Q: What does PET-OMat-S (machine-learned potential) give for monoclinic Ti$_3$Hf$_2$B$_2$C$_3$ (Cm) (+0.5% biaxial strain in the (010) plane)?
A: The atomic volume is 12 A^3/atom.

Q: What does PBEsol give for trigonal Zn$_2$SnSe$_2$Te (P$\bar{3}$m1)?
A: The atomic volume is 22 A^3/atom.

In experiments on MgSiO3 (Pnma), the volume is 8.12 Å³/atom (diffraction).
Task: estimate the r2SCAN result for bridgmanite (magnesium metasilicate) (Pnma).
Answer: atomic volume 8 A^3/atom

Experimentally, AuPS4 (P-1) has a volume of 26.50 Å³/atom (diffraction).
Task: estimate the PET-OMAD-S (machine-learned potential) result for tetragonal AuPS$_4$ (I$\bar{4}$) (remark: doubtful: it relaxed to a cell whose proportions differ from the given one's by over 8%).
Answer: atomic volume 22 A^3/atom

Task: estimate the PET-OMat-S (machine-learned potential) result for rhombohedral Cr$_3$PO$_7$ (R3m).
Answer: atomic volume 12 A^3/atom

Q: What does PBE give for AgGd2Ge2 (P4/mbm)?
A: The atomic volume is 23 A^3/atom.

Q: What does rVV10 give for NbTiMo2Te8 (Pmm2)?
A: The atomic volume is 27 A^3/atom.

Task: estimate the MACE-MPA-0 (machine-learned potential) result for tetragonal NbTiN$_2$ (P4/mmm) (-1.6% uniaxial strain along [001]).
Answer: atomic volume 10 A^3/atom

Q: What does PBE+D4 give for rhombohedral GaInSeTe (R3m)?
A: The atomic volume is 29 A^3/atom.

Task: estimate the PET-MAD-S 1.6 (machine-learned potential) result for PF4Br (P4/nmm).
Answer: atomic volume 18 A^3/atom

Q: What does PET-MAD-S 1.6 (machine-learned potential) give for CdZnSeTe (Pmm2) (-1% biaxial strain in the (001) plane)?
A: The atomic volume is 28 A^3/atom.

Task: estimate the PET-MAD-S 1.6 (machine-learned potential) result for monoclinic SnZn$_2$GeN$_4$ (Pc).
Answer: atomic volume 12 A^3/atom